Computed values

Q: What does LDA give for orthorhombic MoN3Ti2 [Immm, #71]?
A: The electronic density of states near the Fermi level (within about 0.2 eV) is 0.453 states/eV per atom.

Task: estimate the PBEsol result for tetragonal O2RuS2Sr2 [I4/mmm, #139] (+1.5% biaxial strain in the (110) plane, other dimensions held).
Answer: average nearest-neighbor distance ⟨dNN⟩ 2.354 Å, minimum first-shell distance around Ru 2.030 Å and maximum distance from Ru to its first-shell neighbors 2.030 Å

Task: estimate the HSE06@PBE result for rhombohedral Al3NO3 [R-3m, #166] (+1% uniaxial strain along [0001]).
Answer: calculated minimum direct energy gap 5.741 eV

Q: What does PBE give for cubic InMoTa2 [Fm-3m, #225] (remark: without LO-TO splitting)?
A: The highest-frequency Γ mode without LO–TO splitting is 189 1/cm.

Task: estimate the PBE result for Ca3Zr2HfO9 [P-3m1].
Answer: formation energy from the elements -3.19 eV atom⁻¹

Task: estimate the GFN1-xTB (tight binding) result for zinc-blende AsGa [F-43m, #216] (-1% uniaxial strain along [001]).
Answer: volume 24.0 Å^3/atom
Measurements on unstrained AsGa (F-43m) find a volume of 22.59 Å³/atom (diffraction).

Task: estimate the PBE result for MnO2 [P42nm] (-1% biaxial strain in the (001) plane).
Answer: net magnetization 0.00 Bohr magnetons per atom

Q: What does PBE give for trigonal Cd2P2Sr [P-3m1, #164] (remark: without LO-TO splitting)?
A: The highest-frequency Γ mode without LO–TO splitting is 245 1/cm.

Q: What does r2SCAN give for rhombohedral LaO6Y3 [R-3, #148] (R3 order with 12% unlike pairs)?
A: The calculated electronic band gap is 4.74 eV.

Task: estimate the PBEsol result for monoclinic GePdPtSi [P21, #4] (remark: doubtful: it includes the strain energy of another functional's geometry).
Answer: formation energy from the elements -0.42 eV atom⁻¹

Q: What does r2SCAN give for tetragonal GeSbScSe2Te2 [I-4m2, #119] (-2.4% uniaxial strain along [001]) (remark: doubtful)?
A: The electronic density of states near the Fermi level (within about 0.2 eV) is 0.101 states/eV per atom.

Q: What does r2SCAN+rVV10 give for hexagonal FeNbS4 [P-6m2, #187] (no spin)?
A: The calculated electronic band gap is 0.00 eV.

Q: What does PBE give for trigonal Bi2Li3PS6 [P-3m1, #164]?
A: The volume is 20.0 Å^3/atom.

Task: estimate the PBEsol result for orthorhombic Cd5Ga3 [Pmmm, #47] (+3% biaxial strain in the (010) plane).
Answer: electronic density of states near the Fermi level (within about 0.2 eV) 0.351 states/eV per atom and mean biaxial stress (tension positive) 2.040 GPa

Q: What does r2SCAN give for hexagonal SbSi [P-6m2, #187]?
A: The electronic density of states near the Fermi level (within about 0.2 eV) is 0.478 states/eV per atom and the ⟨vF⟩ is 13.62 10⁵ m/s.

Task: estimate the PBEsol result for B2 ClNa (remark: doubtful: it includes the strain energy of another functional's geometry).
Answer: ΔE relative to the B1 phase 132.1 meV atom⁻¹